First-principles data

crystal, symmetry, case, method, result, experiment
NbMo2CrN4, "P3m1, #156", "P3m1 ordered phase, 14% dissimilar pairs", LAK, mean density of states in a window of roughly ±0.4 eV centred on E_F 0.548 states/eV per atom, -
Ba3SrRh2O9, "P-3m1, #164", at 3 GPa, DFT-HSE06, net magnetization 0.27 μ_B/atom, -
hexagonal La2O3, -, "ε_[11-20] = -2%, uniaxial", LAK, volume 17.0 Å³/atom, unstrained La2O3 (Ia-3): volume 18.62 Å³/atom (diffraction)
ordered Mo0.5W2.5Ta, "Pm, #6", -, MACE-MPA-0 (machine-learned potential), formation energy from the elements -0.08 eV atom⁻¹, -
CsBe4As3, "P4/mmm, #123", "ε_[001] = -3%, uniaxial", DFT-HSE06, a-axis lattice constant 3.813 angstrom; c-axis lattice parameter 10.09 angstrom; D_calc 4.457 g/cm³; ⟨d_NN⟩ 2.439 angstrom; minimum first-shell distance around Be 2.251 angstrom; maximum distance from Be to its first-shell neighbors 2.870 angstrom, -
Mg5OSe4, "Immm, #71", -, GW (G0W0 from HSE06), calculated band gap 2.98 eV, -
Rh5Ni, "Cmmm, #65", constrained to the Rh5Pt lattice, DFT (LDA), mean density of states in a window of roughly ±0.2 eV centred on E_F 1.907 states/eV per atom; largest local spin magnetic moment μ_spin 0.000 μ_B, -
BaGa2B2O7, "R32, #155", -, DFT-r2SCAN, formation energy from the elements -2.54 eV atom⁻¹, -